[DFT-PBEsol] MnN2Se2 in P-3m1, +3% biaxial strain parallel to (0001), zero out-of-plane strain: max. atomic spin moment ms = 3.110 μ_B
[r²SCAN+rVV10] MnS6F2 in C2/m: max. atomic spin moment ms = 4.555 μ_B
[DFT-HSE06] Ag2FeSnS4 in Fmm2: max. atomic spin moment ms = 3.429 μ_B
[DFT-PBEsol] CoPd5 in Cmmm, 120° spiral magnetic order: max. atomic spin moment ms = 2.102 μ_B, DOS within ~0.4 eV of EF = 1.547 states/eV per atom
[DFT-PBEsol] CsCr5S8 in C2/m, at 0.5 GPa: max. atomic spin moment ms = 2.863 μ_B
[DFT-PBEsol] layered LiCrO2 in R-3m, spins alternating (0001) planes: max. atomic spin moment ms = 2.392 μ_B, ΔE vs. ferromagnetic start = -1.97 meV per Cr atom [lab value: LiCrO2 (R-3m): ordered moment 2.68 μB (for Cr, give or take 0.13)]
[PBEsol+U] PdF2-type NiF2 in Pa-3, spins tetrahedral: max. atomic spin moment ms = 1.730 μ_B, energy relative to the FM-initialized state = -14.41 meV per Ni atom [lab value: NiF2 (rutile, P42/mnm): ordered moment 1.99 μB (powder, for Ni, neutron diffraction)]
[DFT-HSE06] pyrochlore Y2V2O7, (111) biaxial strain, ε = +0.75%: max. atomic spin moment ms = 1.009 μ_B
[DFT (LDA)] BaRuO4 in I4_1/amd: max. atomic spin moment ms = 0.986 μ_B
[r²SCAN+SOC] NaBaVF6 in P312, (0001) biaxial strain, ε = +0.5%: max. atomic spin moment ms = 1.853 μ_B, magnitude of the largest atomic orbital magnetic moment = 0.026 μ_B
[HLE17] Mg2Mn2S3Se in C2/m: max. atomic spin moment ms = 4.455 μ_B
[DFT-r2SCAN] AmBr3 in P6_3/m: max. atomic spin moment ms = 6.040 μ_B
[PBEsol0] cubic Mn3B7O13Br boracite, uud spin arrangement: max. atomic spin moment ms = 4.187 μ_B, energy difference ΔE with respect to the FM-initialised solution = -0.276 meV per Mn atom
[DFT-r2SCAN] PtRuF6 in P312, constrained to the NiRuF6 lattice: max. atomic spin moment ms = 0.798 μ_B
[optPBE-vdW] Ag2FeCuP2O8 in P-4: max. atomic spin moment ms = 3.677 μ_B
[PBEsol+U+SOC] DyAgSe2 in R-3m: max. atomic spin moment ms = 4.852 μ_B, magnitude of the largest atomic orbital magnetic moment = 2.964 μ_B